Measurements on GaSb (F-43m) find a highest zone-centre phonon of 226 cm⁻¹ (by Raman scattering, on a bulk sample). SevenNet-0 (machine-learned potential) predicts that zinc-blende gallium(III) antimonide (F-43m) (remark: without LO-TO splitting) has a highest-frequency Γ mode without LO–TO splitting of 182 cm^-1. DFT (PBE) gives ZnMg3O4 (Pm-3m) (remark: without LO-TO splitting) a highest-frequency Γ mode without LO–TO splitting of 506 cm^-1. MACE-MPA-0 (machine-learned potential) predicts that AlRuLa2O6 (C2/m) (remark: without LO-TO splitting) has a highest-frequency Γ mode without LO–TO splitting of 615 cm^-1. DFT-LDA predicts that ZrAl2BaO6 (R32) (remark: without LO-TO splitting) has a highest-frequency Γ mode without LO–TO splitting of 768 cm^-1. DFT (PBEsol) predicts that B1 yttrium(III) nitride (remark: without LO-TO splitting) has a highest-frequency Γ mode without LO–TO splitting of 185 cm^-1. Stillinger-Weber (force field) gives Zn2HgCdTe4 (P3m1) (remark: without LO-TO splitting) a highest-frequency Γ mode without LO–TO splitting of 268 cm^-1. DFT (PBE) gives SnCdSi2O7 (C2) (remark: without LO-TO splitting) a highest-frequency Γ mode without LO–TO splitting of 1022 cm^-1. PET-OMAD-S (machine-learned potential) predicts that Li6PBi (P-6m2) (under biaxial strain of -1.5% in the (0001) plane) (remark: without LO-TO splitting) has a highest-frequency Γ mode without LO–TO splitting of 481 cm^-1.